DFT results

Rb2KNiF6 (P-1, No. 2); PBE+U; a-axis lattice constant: 6.260 Å; b lattice parameter: 6.280 Å; c: 6.285 Å
ordered Hf0.75Zr0.25N (I4/mmm, No. 139), biaxially strained by +2.4% in the (110) plane; PBE; a-axis lattice constant: 4.576 Å; c: 9.325 Å; ρ: 11.62 g/cm^3; average nearest-neighbor distance: 2.288 Å; shortest bond length from N to its first coordination sphere: 2.288 Å; largest N–ligand distance in the first coordination shell: 2.369 Å
ordered Zr0.2Ti0.8N (I4/m, No. 87); PBEsol; a-axis lattice constant: 6.772 Å; c: 4.297 Å; ρ: 5.944 g/cm^3; average nearest-neighbor distance: 2.083 Å; shortest bond length from N to its first coordination sphere: 2.067 Å; largest N–ligand distance in the first coordination shell: 2.200 Å
NaCuHfSe3 (Pnma, No. 62), [001] axis strained uniaxially by +2.4%; PBEsol; a-axis lattice constant: 13.34 Å; b lattice parameter: 3.780 Å; c: 10.40 Å; ρ: 6.362 g/cm^3; average nearest-neighbor distance: 2.595 Å; shortest bond length from Se to its first coordination sphere: 2.425 Å [experiment: NaCuHfSe3 (Pnma): a = 13.46, b = 3.828, c = 10.247 Å (diffraction, on the paper's own axes)]
ordered Mg0.2Zn0.8O (I-4m2, No. 119), at 5 gigapascals; r2SCAN; a-axis lattice constant: 3.200 Å; c: 22.42 Å; ρ: 5.293 g/cm^3; average nearest-neighbor distance: 1.951 Å; shortest bond length from Zn to its first coordination sphere: 1.956 Å; largest Zn–ligand distance in the first coordination shell: 1.959 Å
GaBNAs (P3m1); rev-vdW-DF2; a-axis lattice constant: 3.178 Å; c: 19.70 Å; ρ: 4.901 g/cm^3; average nearest-neighbor distance: 1.952 Å
ordered Mg0.5Zn0.5O (R3m, No. 160), biaxially strained by +1.5% in the (0001) plane; PBE; a-axis lattice constant: 3.320 Å; c: 15.75 Å; ρ: 4.034 g/cm^3; average nearest-neighbor distance: 2.001 Å; shortest bond length from O to its first coordination sphere: 1.998 Å; largest O–ligand distance in the first coordination shell: 2.027 Å
Sc2Y2AlN5 (R3m, No. 160), at 20 gigapascals; PBEsol; a-axis lattice constant: 3.139 Å; c: 38.22 Å; ρ: 5.572 g/cm^3; average nearest-neighbor distance: 2.187 Å; shortest bond length from Sc to its first coordination sphere: 2.188 Å; largest Sc–ligand distance in the first coordination shell: 2.201 Å